Calculated properties

With r2SCAN+U, we obtain for orthorhombic Ni₃OF₅ (Amm2) a Pugh's ratio B/G of 2.82, a longitudinal acoustic velocity of 6.14 km/s, a shear wave velocity of 3.01 km/s, a mean sound speed of 3.38 km/s, a characteristic Debye temperature Θ of 453 K and a minimal lattice thermal conductivity (k_min) of 1.4 W/(m·K). Calculations on orthorhombic Pd₆Ag₅S (Immm) with r2SCAN yield a L* of 79, an a* (CIELAB colour) of 1, a b* of 5 and a CIE 1976 a,b chroma of 5. With r2SCAN, we obtain for Ba2Cu2In (Cmmm) an enthalpy of formation of -0.17 eV/atom. With r2SCAN+rVV10, we obtain for cubic Na₆PbI₈ (Fm-3m) a m_e* of 0.53 m₀. Calculations on rhombohedral Ca₂ZnFeO₆ (R-3) with r2SCAN+U yield a net magnetic moment μ of 0.20 μB per atom. Calculations on tetragonal Au₂AgIn (I4/mmm) with r2SCAN yield a Re ε_r at 633 nm wavelength of -16 and an ε_2 at 633 nm of 12. Calculations on rhombohedral LaRu₂RhGa₄ (R-3m) with r2SCAN yield an EFG tensor eigenvalue V_zz for La of 0.04 ×10²¹ V/m², an EFG tensor eigenvalue V_zz for Ru of 1.11 ×10²¹ V/m², an EFG asymmetry parameter η at the Ru site of 0.00, an unsigned quadrupole coupling constant (QCC) of Ru of 12.3 MHz, a highest-frequency Ru NQR line of 3.69 MHz and an EFG tensor eigenvalue V_zz for Rh of -2.84 ×10²¹ V/m². Calculations on CaRhIrP2 (C2/m) with r2SCAN yield an average QTAIM charge of Ca of 1.44 e, an average QTAIM charge of Rh of -0.39 e, an average QTAIM charge of Ir of -0.41 e and an average QTAIM charge of P of -0.32 e. Calculations on tetragonal Ca₄SnTe₅ (I4/mmm) with r2SCAN+rVV10 yield a density of states effective mass for electrons of 0.83 m₀, an effective conduction band density of states (300 K) of 1.9e+19 cm^-3, an energy of the next conduction band above the lowest one of 0.10 eV, an effective mass (holes) of 0.11 m₀, a density-of-states mass m_d* for holes of 0.56 m₀ and a valence band effective density of states N_v at 300 K of 1.1e+19 cm^-3. Calculations on orthorhombic ErMn₂O₅ (Pbam) with r2SCAN+U yield an enthalpy of formation of -2.70 eV/atom. Calculations on cubic La₃Sb₅O₁₂ (I-43m) with HSE06 yield a computed direct gap E_g^dir of 4.31 eV, a computed SOC-corrected band gap of 4.30 eV and a computed smallest direct gap including spin–orbit coupling (SOC) of 4.30 eV. With r2SCAN+U, we obtain for orthorhombic FeAl₂TeO₈ (Cmmm) an average QTAIM charge of Fe of 1.89 e, an average QTAIM charge of Al of 2.60 e, an average QTAIM charge of Te of 3.49 e and an average QTAIM charge of O of -1.32 e. Calculations on monoclinic Zn₂NiSeO₆ (C2/c) with r2SCAN+U yield a bulk elastic modulus of 165 GPa. Calculations on Tl4AcNp3O12 (Im-3m) with HSE06 yield a computed band-gap energy of 2.76 eV. With HSE06, we obtain for AcMgPuO6 (P312) a computed direct gap E_g^dir of 2.94 eV. With HSE06, we obtain for monoclinic C₉H₁₂N₂O₄ (P2₁) a computed direct gap E_g^dir of 3.88 eV and a computed SOC-corrected band gap of 3.80 eV. Calculations on Cs2ZrW3O12 (C2) with r2SCAN yield a hole effective mass at 6° from the c* axis of 1.7 m₀, a hole effective mass along the b axis of 6.8 m₀ and a m_h* (6° from a) of 7.5 m₀. With r2SCAN shifted to the HSE06 gap with spin–orbit coupling, we obtain for trigonal Lu₂CI₂ (P-3m1) a refractive index in the long-wavelength limit of 2.79, an electronic dielectric constant of 7.79, a real refractive index (589 nm) of 3.02, a long-wavelength Δn of 0.276, a birefringence at a wavelength of 589 nm of 0.179 and a threshold energy for direct absorption of 1 per micrometer of 1.73 eV. With GW (G0W0@r2SCAN), we obtain for trigonal InGeS₃ (P-31m) a computed direct gap E_g^dir of 2.83 eV, a spectral weight of the quasiparticle peak at the VBM of 0.77, a quasiparticle weight at the conduction band minimum of 0.80, a computed SOC-corrected band gap of 2.17 eV and a computed smallest direct gap including spin–orbit coupling (SOC) of 2.81 eV. With HSE06, we obtain for orthorhombic FrRb₃I₄ (Cmmm) a computed band-gap energy of 4.77 eV. With r2SCAN, we obtain for monoclinic CaMgZn (P2₁/c) a PDOS(E_F) of calcium 3d orbitals per eV per atom of Ca of 0.68 and a PDOS(E_F) of zinc 3d orbitals per eV per atom of Zn of 0.006. With r2SCAN+rVV10, we obtain for cubic RbGeI₃ a density of states effective mass for electrons of 0.64 m₀, an effective conduction band density of states (300 K) of 1.3e+19 cm^-3, an energy of the next conduction band above the lowest one of 0.00 eV, an effective mass (holes) of 0.045 m₀, a density-of-states mass m_d* for holes of 0.039 m₀ and a valence band effective density of states N_v at 300 K of 1.9e+17 cm^-3. Calculations on RbBCl4 (P-421c) with r2SCAN+rVV10 shifted to the HSE06 gap yield a threshold energy for direct absorption of 1 per micrometer of 7.65 eV, a computed onset energy in excess of the band gap E_g of 0.59 eV, a threshold energy for direct absorption of 10 per micrometer of 8.21 eV, an α at 589 nm (direct transitions only) of 0.00 per μm and a maximum theoretical PV efficiency for a 0.5-micrometer-thick absorber (direct absorption only) of 0.0 %. Calculations on C3H7CoNO7 (P212121) with r2SCAN+U+rVV10 yield an average volume per atom of 9.9 Å³/atom. Measurements on it find a volume of 10.21 Å³/atom (293 K, diffraction). With r2SCAN, we obtain for LaNi6Si4 (P-6m2) a bare intraband plasma frequency ħω_p of 3.58 eV, a lowest principal unscreened plasma frequency of 3.10 eV, a lowest bulk plasmon energy of 16.19 eV, a total solar absorptance of an opaque surface of 45 %, a visible light transmittance of a 10 nm film of 29 % and a width of the energy range where the principal components of Re ε differ in sign of 0.00 eV. With r2SCAN, we obtain for orthorhombic Y₅AsSe₄ (Immm) an average volume per atom of 24.0 Å³/atom. With r2SCAN shifted to the HSE06 gap, we obtain for Mg3TeO6 (R-3) an index of refraction at 589 nm for light polarized perpendicular to the c-axis of 1.77 and a RI at 589 nm (along c) of 1.76. Calculations on monoclinic Ca₂Pt₂ZnIn₃ (Cm) with r2SCAN yield a width of the energy range where the principal components of Re ε differ in sign of 0.00 eV and a mean ε2 over 800–2500 nm (interband only, no Drude term) of 27. Calculations on MnC4H4O4·4H2O (P-1) with r2SCAN+U+rVV10 shifted to the HSE06 gap yield a threshold energy for direct absorption of 1 per micrometer of 5.69 eV, a computed onset energy in excess of the band gap E_g of 0.35 eV, a threshold energy for direct absorption of 10 per micrometer of 5.98 eV, an α at 589 nm (direct transitions only) of 0.00 per μm and a maximum theoretical PV efficiency for a 0.5-micrometer-thick absorber (direct absorption only) of 0.0 %. Calculations on trigonal AlV₂F₉ (P-3m1) with r2SCAN+U yield an average QTAIM charge of Al of 2.66 e, an average QTAIM charge of V of 2.19 e and an average QTAIM charge of F of -0.78 e. With r2SCAN, we obtain for orthorhombic Fe₄Ni₃Si (Immm) a L* of 81, an a* (CIELAB colour) of 0.00, a b* of 2 and a CIE 1976 a,b chroma of 2. Calculations on orthorhombic Ba₂Au₆AlSi (Immm) with r2SCAN yield an intensity reflection coefficient at 450 nm of 40 %, an intensity reflection coefficient at 550 nm of 45 %, an intensity reflection coefficient at 633 nm of 53 % and an intensity reflection coefficient at 650 nm of 52 %.